With r²SCAN, we obtain for orthorhombic Al₃Ni₅ [Cmmm, orthorhombic] (+2% isotropic strain within the (010) plane) a softest optical mode frequency at q = 0 (negative if unstable) of 114.9 cm⁻¹.

Calculations on rhombohedral Ca₂LaNbO₆ [R3, rhombohedral] (+2% isotropic strain within the (0001) plane) with r²SCAN yield a strain-induced change in total energy of 8.777 meV atom⁻¹ and a direction-averaged in-plane stress σip (positive for tension) of 4.806 GPa.

Calculations on tetragonal KLi₂O₄V [I-42m, tetragonal] with r2SCAN0 yield a calculated lowest direct band-gap energy E_dir of 6.746 eV.

Calculations on monoclinic BiLaRb₂S₄ [P2/m, monoclinic] with GGA-PBEsol yield a directional harmonic mean hole mass ⟨1/mh*⟩⁻¹ of 0.647 m_e, a G_VRH of 22.91 GPa, a Young's modulus (Voigt–Reuss–Hill average) of 57.97 GPa, a maximum phonon frequency at Γ (simulation cell) of 253.0 cm⁻¹, a Poisson's ratio νH in the Hill approximation of 0.265 and an aggregate compressional wave velocity VP of 3.925 km/s.

With vdW-DF-cx, we obtain for TaNbVN3 [P3] (remark: doubtful: it includes the strain energy of another functional's geometry) a formation energy of -1.3 eV/atom.

With DSH, we obtain for trigonal Al₃As₆GaIn₂ [P31m, trigonal] a calculated lowest direct band-gap energy E_dir of 1.772 eV.

Calculations on CaLaCu [Cmcm] with GGA-PBEsol yield an average volume per atom of 29 Å³/atom.

Calculations on orthorhombic AgAlCo₂ [Fmmm, orthorhombic] with PBEsol+SOC yield a net magnetization of 0.6 μ_B/atom.

Calculations on CuInSTe [I212121] with TPSSh yield a calculated bandgap of 0.5 eV.

With GGA-PBEsol, we obtain for monoclinic Si₄Ti₃Zr [Cm, monoclinic] (remark: doubtful: it relaxed to a cell whose proportions differ from the given one's by over 8%) an aggregate compressional wave velocity VP of 7.699 km/s, a transverse sound velocity vt of the polycrystalline aggregate of 4.500 km/s and a Debye characteristic temperature from elastic data of 598.8 K.

Calculations on ZnSnN2 [R-3m] with DFT-LDA (remark: doubtful: it includes the strain energy of another functional's geometry) yield a formation energy of 0.0 eV/atom.

Calculations on trigonal Al₂SSe₃Tl₂ [P3m1, trigonal] ((0001) plane strained biaxially by -3%, remaining dimensions unchanged) with HISS yield a calculated bandgap of 0.2 eV.

Calculations on monoclinic HgPb₂Se₅Sn₂ [Cm, monoclinic] with GGA-PBEsol yield a G_VRH of 23.46 GPa, a Young's modulus (Voigt–Reuss–Hill average) of 59.46 GPa, a Poisson's ratio νH in the Hill approximation of 0.267, an aggregate compressional wave velocity VP of 3.105 km/s and a transverse sound velocity vt of the polycrystalline aggregate of 1.750 km/s.

With DFT-LDA, we obtain for rhombohedral In₂N [R-3m, rhombohedral] (at the lattice parameters of Sc₂N) an electronic DOS in a window of about ±0.2 eV centered on the Fermi energy of 0.283 states/eV per atom.

Calculations on monoclinic Ag₂CdSe₂SiTe₂ [C2, monoclinic] with DFT-LDA yield a formation energy of -0.2 eV/atom.

With r2SCAN+rVV10, we obtain for CoPt3 [Pm-3m] an average volume per atom of 14 Å³/atom. In experiments on CoPt3 (Pm-3m), the volume is 14.06 Å³/atom (diffraction).

With DFT-LDA, we obtain for orthorhombic PdPtW [Cmcm, orthorhombic] (+3.6% isotropic strain within the (100) plane) an electronic DOS in a window of about ±0.2 eV centered on the Fermi energy of 0.628 states/eV per atom, a strain-induced change in total energy of 67.38 meV atom⁻¹ and a direction-averaged in-plane stress σip (positive for tension) of 19.55 GPa.

Calculations on idealized high-cristobalite GaO₄P with WC yield an average volume per atom of 19 Å³/atom. In experiments on GaO4P (P3121), the volume is 12.74 Å³/atom (293 K, diffraction).

With r²SCAN, we obtain for tetragonal IrPt₄ [I4/m, tetragonal] ([110] axis strained uniaxially by -1%) an average volume per atom of 15 Å³/atom.

With r²SCAN, we obtain for ZrSi2 [Cmcm] (-3% biaxial strain in the (001) plane) a softest optical mode frequency at q = 0 (negative if unstable) of 160.3 cm⁻¹.

Calculations on NaBaAgSnTe4 [I-4] with PET-OMAD-S (machine-learned potential) (remark: doubtful: the cell is unstable against strain in DFT) yield a bulk modulus of 25 GPa.

Calculations on cubic Mo₃Rh [Pm-3n, cubic] with r²SCAN (remark: without LO-TO splitting) yield a maximum zone-center phonon frequency (no LO-TO splitting) of 261 cm⁻¹.

With HSE, we obtain for trigonal CdPbS₃Sn [P3m1, trigonal] (-1.5% isotropic strain within the (0001) plane) (remark: without LO-TO splitting) a maximum zone-center phonon frequency (no LO-TO splitting) of 257 cm⁻¹.

Calculations on tetragonal Ni₂RhSc [P4/mmm, tetragonal] with GGA-PBEsol yield a net magnetization of 0.2 μ_B/atom.